DFT results

r2SCAN gives tetragonal Mg2AgInSe4 in I-42m, #121 (at a pressure of 4 GPa) a volume change of -6.675 %.
As measured, CuBiW2O8 (P1) has a smallest direct gap of 1.95 eV (powder, optical absorption). HSE06 predicts that CuBiW2O8 in P1 has a calculated minimum direct band gap of 2.601 eV.
PBEsol gives rhombohedral SrCaC2O6 in R-3, #148 a polycrystalline transverse sound velocity of 2.928 km/s and a ΘD (elastic) of 414.4 K.
MN15-L predicts that orthorhombic La4O4TeS in Cmmm, #65 (+0.8% (100) biaxial strain) has a calculated minimum direct band gap of 2.647 eV.
sX-LDA gives trigonal ZrMoSe3Te in P3m1, #156 (at a pressure of 4 GPa) a calculated bandgap energy of 0.00 eV.
HSE06 gives SrMgIn2Zn2 in P-3m1 (on the lattice of SrMgAg2Zn2) a calculated bandgap energy of 0.00 eV.
DD-RSH-CAM predicts that triclinic Zn2CdAl2Se6 in P1, #1 has a calculated bandgap energy of 3.12 eV.
PBEsol+U predicts that tetragonal KNa4CuO2Se in P4/mmm, #123 has a calculated minimum direct band gap of 1.860 eV.